{"compound": "K2MnF2Cl4", "space_group": "I4/mmm", "method": "rMS-RPBEl", "enthalpy of formation [eV/atom]": -1.80}
{"compound": "CsK3H4", "space_group": "I4/mmm", "system": "+1.6% equibiaxial strain in (001)", "method": "DFT-LDA", "energy difference ΔE with respect to the unstrained lattice [meV per atom]": 1.257, "⟨σ∥⟩ (tension positive) [GPa]": 0.573}
{"compound": "CdY2Ag", "space_group": "P4/mmm", "method": "r2SCAN meta-GGA", "enthalpy of formation [eV/atom]": -0.37}
{"compound": "ScZn2", "space_group": "Cmmm", "method": "r2SCAN meta-GGA", "enthalpy of formation [eV/atom]": -0.42}
{"compound": "RbK2LaBr6", "space_group": "R3", "method": "B1WC", "cell volume per atom [Å³ per atom]": 41.2}
{"compound": "chalcopyrite GaAlN2", "system": "+0.8% equibiaxial strain in (100)", "method": "CHGNet 0.3.0+D3(BJ) (machine-learned potential)", "energy difference ΔE with respect to the unstrained lattice [meV per atom]": 0.752, "⟨σ∥⟩ (tension positive) [GPa]": 1.273}
{"compound": "TiPdIrAu", "space_group": "I-4m2", "system": "at the lattice parameters of TiPdNiAu", "method": "SevenNet-0 (machine-learned potential)", "remark": "without LO-TO splitting", "ω_max(Γ) [cm-1]": 180}
{"compound": "AgAuBr2Cl2", "space_group": "P-1", "method": "HSE06+D3(BJ)", "cell volume per atom [Å³ per atom]": 25.6}
{"compound": "Pd2AgZn", "space_group": "Fm-3m", "method": "r2SCAN meta-GGA", "cell length a [Å]": 6.221, "calculated density [g/cm³]": 10.65, "mean distance to the closest neighbouring atom [Å]": 2.694, "shortest bond length from Pd to its first coordination sphere [Å]": 2.694, "longest Pd bond length in the first coordination shell [Å]": 2.694}
{"compound": "In3PAs2", "space_group": "P3m1", "method": "DFT (PBEsol)", "theoretical energy band gap [eV]": 0.00, "experimental value": "In3PAs2 (alloy, F-43m): band gap 0.7 eV (0 K, transmission edge and photoluminescence)"}
{"compound": "TiAl", "space_group": "P-6m2", "method": "PBEsol+DMFT", "theoretical energy band gap [eV]": 0.00, "experimental value": "TiAl (P4/mmm): band gap 0 eV (metallic, no gap)"}
{"compound": "K2GaF5", "space_group": "P4/mmm", "method": "HSE06 hybrid DFT", "theoretical direct band gap [eV]": 7.951, "G_VRH [GPa]": 11.62, "Hill Young's modulus EH [GPa]": 30.24, "elastic constant C11 [GPa]": 42.87, "elastic constant C12 [GPa]": 4.80, "elastic constant C13 [GPa]": 12.29}